| crystal | space group | system | lab value | theory | remark | result |
|---|---|---|---|---|---|---|
| clean Ru(0001) surface | - | C atom (in C10H9Ru; bonded to 2 C and Ru, and to 3 Ru of the surface) of the adsorbed product of the step RuCp2 → C10H9Ru* + H* (RuCp2 dissociates at a C-H bond of a ring), adsorbate coverage of 0.99 per nm² | - | r²SCAN on r²SCAN+rVV10 geometries | the product may have lower forms | ground-state q_Bader(C) -0.35 e; final-state Bader charge of C, including the core-hole charge -1.02 e; number of electrons gained by the adsorbate on core-hole formation from Bader analysis, which overestimates the charge transfer 0.81 |
| amorphous InGaZnO₄ generated with a cooling rate of 3 K/ps | - | O atom (bonded to 1 In and 2 Ga; 3.18 Å from the defect) at interstitial H (charge +1; as a hydroxyl; nearest metals Ga at 2.3 Å, Ga at 2.6 Å, In at 2.8 Å, In at 3.1 Å and In at 3.1 Å) | - | DFT-r2SCAN | such values missed their lab check; a learned potential made the glass | NQCC C_Q for ¹⁷O 3.67 MHz; quadrupolar asymmetry parameter η_Q 0.32 |
| monoclinic HfO2 | P21/c | Os on Hf's site, net spin 0 μB at charge -2 and 1 μB at charge -3 | - | DD-r²SCAN | a lower electronic state was found; one charge is never the lowest (negative U); one vibration describes it poorly; the host also self-traps holes; from an extrapolated curve; such barriers missed their lab check, and real ones can be far lower | ΔE_b for h⁺ capture (Marcus), initial charge state -3 0.76 eV |
| the reaction CH3NCH* → CH3NC* + H* on Al-terminated RuAl(100) | - | - | - | r²SCAN+rVV10//rev-vdW-DF2 | the same calculation in rev-vdW-DF2 missed its lab check | E_a from the adsorbed reactant 1.03 eV |
| ZrCp(NMe2)3 adsorbed on α-cristobalite SiO2(101) with 4.9 Si-CH3 per nm² | - | coverage 0.61 per nm², intact | - | ωB97M-V//r²SCAN+rVV10 | not checked against measurements | binding energy to the surface (negative if bound) -0.72 eV |
| NbF₅(g) + 13/4 SiH₂Cl₂(g) → NbSi₂(s) + 5/4 SiF₄(g) + 13/2 HCl(g) | - | - | - | ωB97M(2) with measured sublimation enthalpies and rev-vdW-DF2's formation energy of the solid | the same calculation in ωB97M-V missed its lab check | ΔH(298 K) of reaction 0.40 eV |
| amorphous In-Ga-Zn oxide (In:Ga:Zn = 5:1:6) | - | Ga atom (neighbours O at 1.83, 1.86 and 1.89 Å; H at 1.61 Å; nearest metal In at 3.02 Å; 1.61 Å from the defect) at an O vacancy holding two H (charge 0; as two H on metals; the missing O was bonded to 1 In, 1 Ga and 1 Zn; nearest metals Zn at 1.9 Å, Ga at 1.9 Å, In at 2.3 Å, Zn at 3.4 Å and Zn at 3.5 Å) | - | DFT-r2SCAN | not checked against measurements; a learned potential made the glass; with the core hole its sign may differ | Ga 1s binding energy shift without final-state effects, relative to the Ga average in the defect-free film 0.24 eV; defect-induced initial-state shift in the Ga 1s binding energy of the same atom 0.37 eV |
| LaIr₃B₂ | P6/mmm, No. 191 | - | a = 5.546, c = 3.115 Å (300 K, powder XRD) | DFT-r2SCAN | - | unit cell dimension a 5.565 Å; unit cell dimension c 3.106 Å |
| BN | F4̄3m, No. 216 | Ni interstitial (Niᵢ), q = +2, S = 2/2, without phonon–carrier scattering, n_def = 1×10²⁰ cm⁻³ | - | r²SCAN + T-matrix and Boltzmann transport | this method missed its lab check on dopants that give free carriers; the defect's scattering is probably a little low; leaves out scattering by the defect's spin or reorientation; rough, as a distortion around the defect is nearly unstable | avg. phonon-defect relaxation rate 1/τ_def (f = 3 THz) 2.7 ns⁻¹; avg. phonon-defect relaxation rate 1/τ_def (f = 4 THz) 11 ns⁻¹; avg. phonon-defect relaxation rate 1/τ_def (f = 6 THz) 200 ns⁻¹; avg. phonon-defect relaxation rate 1/τ_def (f = 8 THz) 580 ns⁻¹; avg. phonon-defect relaxation rate 1/τ_def (f = 12 THz) 290 ns⁻¹; avg. phonon-defect relaxation rate 1/τ_def (f = 16 THz) 160 ns⁻¹ |
| a-Al₂O₃ slab with 7.2 surface OH per nm² | - | reaction [C2H3O2]* + Mo(C6H6)2 → [C2H3O2]Mo(C6H6)* + C6H6 at a full inhibitor layer of acetic acid (bound by AcOH + OH* → C2H3O2* + H2O; 5.4 per nm²), supercell area of 1.11 nm² | - | optB88-vdW//r²SCAN+rVV10 | not checked against measurements; a structure isn't fully relaxed; from a constrained structure, not a true saddle; one patch of a glass that a learned potential made; the reference layer relaxed to a lower form; the slab has a lower form | saddle-point energy relative to the isolated reactants 0.76 eV |
| bare Ta(110) | - | Cl atom (bonded to 3 Ta of the surface; Cl-surface Ta 2.52 to 2.72 Å) of reacted AlCl3 (split into Al (on Ta) and 3 × Cl (on Ta)), coverage 0.81 per nm² | - | PBEsol ΔSCF on r²SCAN+rVV10 geometries | its lab check passed, but had no case like this; other products may be lower | chlorine 2p3/2 electron binding energy below the Fermi level after calibration against a single experimental peak 199.93 eV |
| OH/Ir(211) | - | - | - | RPBE//rev-vdW-DF2 | the same calculation in rev-vdW-DF2 missed its lab check | formation energy referenced to gas-phase H₂O and H₂ -0.30 eV |
| InP | F4̄3m, No. 216 | (111)[112̄] shear with a fixed superimposed hydrostatic pressure of 8 GPa, other stresses relaxed to their hydrostatic values, stress and strain in excess of the hydrostatic preload | - | DFT-r2SCAN | - | shear force per unit deformed area at 1.4% shear strain 0.35 GPa; shear force per unit deformed area at 3.5% shear strain 0.80 GPa; shear force per unit deformed area at 7% shear strain 1.46 GPa; shear force per unit deformed area at 10.5% shear strain 1.99 GPa; shear force per unit deformed area at 14% shear strain 2.40 GPa; shear force per unit deformed area at 17.5% shear strain 2.71 GPa |
| Lu-doped wurtzite GaN with Lu on 33.3% of cation sites | - | (0001) growth plane, -1% biaxial strain, disorder represented by a single quasi-random Ga₃₂Lu₁₆N₄₈ supercell | - | DFT-r2SCAN | not checked against measurements | a-axis length 3.331 Å; c-axis length 5.335 Å |
| extra aluminum atom in porous organosilicate glass (SiCOH) with a 2:3 methyl-to-Si ratio | - | midgap Fermi level | - | r²SCAN+rVV10 on r²SCAN geometries | not checked against measurements; the glass is a bond-switching model | equilibrium charge state 1 e |
| Hf | P6₃/mmc, No. 194 | lanthanum on a hafnium site at an I2-type (0001) stacking fault | - | PBEsol on r²SCAN geometries | not checked against measurements | segregation energy at the site closest to the fault plane (negative = bound) -0.349 eV |